{"compound": "tetragonal SnWO5", "space_group": "I4mm", "system": "under 3 GPa pressure", "method": "r²SCAN", "remark": "doubtful", "hole mass (harmonic mean over directions) [m_e]": 1.497}
{"compound": "W2MoCo", "space_group": "Fm-3m", "system": "-0.8% uniaxial strain along [111]", "method": "GGA-PBEsol", "density of states within about 0.2 eV of the Fermi level [states/eV per atom]": 0.989, "spin polarisation near the Fermi level [%]": -20.52, "largest spin moment on one atom [μB]": 1.114, "energy relative to the unstrained cell [meV/atom]": 1.045, "uniaxial stress, positive in tension [GPa]": -2.875}
{"compound": "hexagonal TaW2N3", "space_group": "P-6m2", "method": "GGA-PBEsol", "lattice constant a [Å]": 2.877, "lattice constant c [Å]": 17.21, "density [g/cm³]": 15.89, "mean distance to the nearest neighbour [Å]": 2.183, "shortest distance from N to its first shell of neighbours [Å]": 2.158, "longest distance from N to its first shell of neighbours [Å]": 2.225}
{"compound": "hexagonal ordered TaAs0.5P0.5", "space_group": "P-6m2", "system": "ordered, space group P-6m2, 62% unlike pairs", "method": "GGA-PBE", "formation energy [eV per atom]": -0.72}
{"compound": "Pd2Si", "space_group": "Fm-3m", "system": "+0.5% biaxial strain in the (001) plane", "method": "PET-OMat-S (machine-learned potential)", "volume [Å³ per atom]": 15.7, "experimental value": "unstrained Pd2Si (P-62m): volume = 13.94 Å³/atom (diffraction)"}
{"compound": "Au2Bi", "space_group": "Fd-3m", "method": "GGA-PBEsol", "formation energy [eV per atom]": -0.06}
{"compound": "corundum V2O3", "method": "LDA", "largest spin moment on one atom [μB]": 0.981, "experimental value": "ordered moment = 1.2 μB (for V)"}
{"compound": "Pb7GeO8", "space_group": "Cm", "method": "r²SCAN", "remark": "doubtful: it includes the strain energy of another functional's geometry", "formation energy [eV per atom]": -1.21}
{"compound": "tetragonal Sn2P", "space_group": "I41/amd", "method": "GGA-PBEsol", "density [g/cm³]": 6.502, "mean distance to the nearest neighbour [Å]": 2.755, "lattice constant a [Å]": 5.490, "lattice constant c [Å]": 9.097, "mean distance from the P site to its 6 nearest neighbours [Å]": 2.776}
{"compound": "orthorhombic GeTiO4", "space_group": "Cmmm", "method": "GW (G0W0@PBEsol)", "calculated band gap [eV]": 2.81}
{"compound": "trigonal TaVN2", "space_group": "P3m1", "method": "GGA-PBE", "density of states within about 0.2 eV of the Fermi level [states/eV per atom]": 0.434, "mean Fermi velocity [10⁵ m/s]": 2.544}
{"compound": "PbZnSSe", "space_group": "P3m1", "system": "+1.5% uniaxial strain along [1-100], other dimensions held", "method": "PBE+D3(BJ)", "energy relative to the unstrained cell [meV/atom]": 1.290, "uniaxial stress, positive in tension [GPa]": 1.142}
{"compound": "trigonal CuPd2AuSn2", "space_group": "P-3m1", "method": "LDA", "remark": "doubtful: it includes the strain energy of another functional's geometry", "formation energy [eV per atom]": -0.23}
{"compound": "hexagonal ZnSc2GeO6", "space_group": "P-6m2", "method": "LDA", "hole mass (harmonic mean over directions) [m_e]": 1.034}
{"compound": "orthorhombic Zr3GeO8", "space_group": "Immm", "system": "uniaxial [010] strain of -1%", "method": "PET-MAD-S 1.6 (machine-learned potential)", "volume [Å³ per atom]": 11.8, "experimental value": "unstrained Zr3GeO8 (I-42m): volume = 10.91 Å³/atom (diffraction)"}
{"compound": "orthorhombic In2BP2As", "space_group": "Imm2", "method": "r²SCAN", "hole mass (harmonic mean over directions) [m_e]": 0.146}